DFT results

Within LDA, Bi2SrBaB2S8 [Cm, monoclinic] (remark: doubtful: it includes the strain energy of another functional's geometry) is found to have an energy of formation of -1.00 eV/atom.

Within PET-OMat-S+D3(BJ) (machine-learned potential), PtSe2Br6 [P-1] is found to have a shear modulus (Hill average) of 5.03 GPa, a Young's modulus (Hill average) of 13.35 GPa and a Poisson's ratio (Hill average) of 0.328.

Within SevenNet-l3i5+D3(BJ) (machine-learned potential), ZnLiNO4 [I-4, tetragonal] is found to have a volume of 10.7 Å³/atom.

Y3C2 [C2/m] was studied in LDA, where its volume equals 19.7 Å³/atom.

Within PBEsol, In2Sc3N5 [Immm, orthorhombic] is found to have a shear modulus (Hill average) of 122.1 GPa, a Young's modulus (Hill average) of 304.2 GPa, a Poisson's ratio (Hill average) of 0.246, a longitudinal speed of sound in a polycrystal of 7.664 km/s and a transverse speed of sound in a polycrystal of 4.449 km/s.

chalcopyrite CuAlS2 [I-42d] (at 8 GPa) was studied in PBEsol, where its lowest optical phonon at the zone centre (negative if imaginary) equals 64.44 cm⁻¹, its mean lattice thermal conductivity at 300 K equals 7.246 W/(m K), its lattice thermal conductivity across the c axis at 300 K equals 7.328 W/(m K), its lattice thermal conductivity along the c axis at 300 K equals 7.081 W/(m K) and its mean lattice thermal conductivity at 300 K with a single isotope of each element equals 7.297 W/(m K).

Within PBEsol, Sr2BaSb2 [P-3m1, trigonal] is found to have an elastic constant C13 of 23.89 GPa, an elastic constant C33 of 27.25 GPa, an elastic constant C44 of 20.91 GPa, a Poisson's ratio (Hill average) of 0.284, a longitudinal speed of sound in a polycrystal of 3.215 km/s and a transverse speed of sound in a polycrystal of 1.766 km/s.

Mg2Sr2SiGe [P4mm, tetragonal] was studied in mBEEF, where its volume equals 26.0 Å³/atom.

Within LDA, Cu2Rh4Zr5Hf [I4mm, tetragonal] (remark: doubtful: it includes the strain energy of another functional's geometry) is found to have an energy of formation of -0.54 eV/atom.

chalcopyrite magnesium germanium phosphide ([100]–[001] shear strain: +0.75%) was studied in LC-ωPBE+SOC, where its calculated smallest direct gap equals 6.311 eV, its energy relative to the unstrained cell equals 0.218 meV/atom and its shear stress equals 0.440 GPa. In experiments on unstrained MgGeP2 (sphalerite, F-43m), the band gap is 2.0 eV.

Within r2SCAN, Mo3N [R-3c, rhombohedral] is found to have a density of states within about 0.2 eV of the Fermi level of 0.674 states/eV per atom.

Pt3PdHf4Ge4 [P-43m, cubic] was studied in PBEsol (remark: doubtful), where its mean electronic relative permittivity equals 17.27 and its long-wavelength refractive index (mean over directions) equals 4.156.

Within PBEsol, Al2Sc [P6/mmm, hexagonal] is found to have a density of 3.048 g/cm³, a mean distance to the nearest neighbour of 2.714 Å, a lattice constant a of 4.443 Å, a lattice constant c of 3.152 Å and a mean distance from the Al site to its 3 nearest neighbours of 2.565 Å. In the lab, Al2Sc (Fd-3m) shows a density of 3.017 g/cm³ (X-ray density).

NbTa5C2N4 [Amm2, orthorhombic] was studied in MACE-MPA-0 (machine-learned potential) (remark: without LO-TO splitting), where its top optical phonon equals 560 cm-1.

Within HSEsol, Ag2Ba2SO3 [Fmmm, orthorhombic] is found to have a volume of 18.6 Å³/atom.

Pt3NiTa6 [Amm2, orthorhombic] (-0.75% (100) biaxial strain) was studied in PBEsol, where its lattice constant a equals 4.680 Å, its lattice constant b equals 4.616 Å, its lattice constant c equals 14.90 Å, its density equals 17.84 g/cm³, its mean distance to the nearest neighbour equals 2.691 Å and its shortest distance from Pt to its first shell of neighbours equals 2.645 Å.

Within r2SCAN+D3(BJ)-ATM, B1 aluminum nitride is found to have a volume of 8.2 Å³/atom. When AlN (P63mc) is measured, the volume is 10.43 Å³/atom (diffraction).

Within HSE06, CaTaIr [P4/nmm] (remark: doubtful: it includes the strain energy of another functional's geometry) is found to have an energy of formation of -0.50 eV/atom.

Within TASK, nickel(II) orthosilicate spinel is found to have a largest spin moment on one atom of 1.679 μB. In experiments on Ni2SiO4 (Pnma), the ordered moment is 2.03 μB (for Ni, 2 K, neutron powder diffraction).

AgLa2NaTe4 [P2/m, monoclinic] was studied in PBEsol (remark: doubtful), where its mean electron mass equals 0.47 m_e.

Ti5HfN6 [P4/mmm, tetragonal] was studied in HSE06, where its density of states within about 0.4 eV of the Fermi level equals 0.294 states/eV per atom.

Within LDA, SnPb3O [Pm-3m, cubic] is found to have a lowest optical phonon at the zone centre (negative if imaginary) of 34.50 cm⁻¹.

Within HSE06, Cu7Si [Fm-3m, cubic] ([110] axis strained uniaxially by +0.5%) is found to have a density of states within about 0.2 eV of the Fermi level of 0.224 states/eV per atom, an energy relative to the unstrained cell of 0.149 meV/atom and a uniaxial stress, positive in tension of 0.781 GPa.

cubic cerium dioxide (+1% (001) biaxial strain) was studied in HSE06+BSE (remark: doubtful), where its binding energy of the lowest direct exciton equals 0.432 eV, its energy of the lowest bright exciton equals 3.136 eV and its refractive index at 589 nm with excitons equals 2.775. As measured, unstrained CeO2 (fluorite, Fm-3m) has a refractive index of 2.2 (infrared).

AlGa3InN5 [Imm2, orthorhombic] was studied in PET-OMat-S (machine-learned potential), where its lowest optical phonon at the zone centre (negative if imaginary) equals 99.16 cm⁻¹, its mean lattice thermal conductivity at 300 K equals 61.07 W/(m K) and its mean lattice thermal conductivity at 300 K with a single isotope of each element equals 65.44 W/(m K).

Within LDA, AuSr2 [Pnnm, orthorhombic] (+1.2% (010) biaxial strain) is found to have a density of states within about 0.2 eV of the Fermi level of 0.583 states/eV per atom.

Within PBEsol, PbCs2Cl2At2 [I4/mmm, tetragonal] is found to have a calculated smallest direct gap of 2.174 eV.

Within PBEsol, HgCdMgSe3 [P3m1, trigonal] is found to have an energy of formation of -0.65 eV/atom.

NiAu3 [P4/mmm] (-3% biaxial strain in the (001) plane) was studied in r2SCAN, where its volume equals 15.6 Å³/atom.

SnHgCu2SSe3 [Cm, monoclinic] was studied in LDA, where its elastic Debye temperature equals 226.6 K.

Within vdW-DF-cx, Ti2Ge [P-62m] (remark: doubtful: it includes the strain energy of another functional's geometry) is found to have an energy of formation of -0.66 eV/atom.

AcCsSeTe [R3m, rhombohedral] was studied in PET-OMat-S (machine-learned potential), where its volume equals 43.0 Å³/atom.